Crystal  Space group  Functional  Volume [Å³/atom]  measured
BaP3  C2/m, monoclinic  r2SCAN+rVV10  24.6  -
Sc2Pt6B  R-3m, rhombohedral  DFT (r2SCAN)  15.2  -
CsGeAt3  R3m, rhombohedral  r2SCAN+rVV10  45.2  -
YPdAg  I4mm, tetragonal  DFT (r2SCAN)  20.1  -
Ca2Ag2USe6  C2/m, monoclinic  r2SCAN+rVV10  26.6  -
AmMgH4  Cmc21, orthorhombic  DFT (r2SCAN)  11.3  -
Co3(PO4)2·H2O  P21/c, monoclinic  r2SCAN+U  11.2  volume = 11.00 Å³/atom (150 K, diffraction)
HfPdZn  P4/mmm, tetragonal  DFT (r2SCAN)  16.5  -
KMoO3F  P21/m  DFT (r2SCAN)  15.9  -
Ag3PdF6  P21/c, monoclinic  DFT (r2SCAN)  14.4  -
Ba4OI6  P63mc, hexagonal  r2SCAN+rVV10  39.3  volume = 38.89 Å³/atom (150 K, diffraction)
AgBi2S3F  P21/m  DFT (r2SCAN)  21.8  -
HgIF  P21/m, monoclinic  r2SCAN+rVV10  25.5  -
Ti3Nb  Pmmn  DFT (r2SCAN)  17.4  -
C2H8NO6P  P21/c, monoclinic  r2SCAN+rVV10  9.0  volume = 8.77 Å³/atom (diffraction)
La5Si2As2  Cmce, orthorhombic  r2SCAN+rVV10  27.7  -
CsTl2Zn2Cl7  R32  r2SCAN+rVV10  33.7  -
Y6Pt2In  Immm  DFT (r2SCAN)  27.0  -
HfTi3Pd2  P4mm, tetragonal  DFT (r2SCAN)  16.8  -
Mg3Ag4Zn2In2  P-3m1, trigonal  DFT (r2SCAN)  18.7  -
RbBaUBr6  P-31c  r2SCAN+U  44.1  -
PtAg3  P-6m2, hexagonal  DFT (r2SCAN)  16.6  -
Y5IrPd4  P4/mmm  DFT (r2SCAN)  21.1  -
Ba2PdIn3  Cm, monoclinic  DFT (r2SCAN)  31.0  -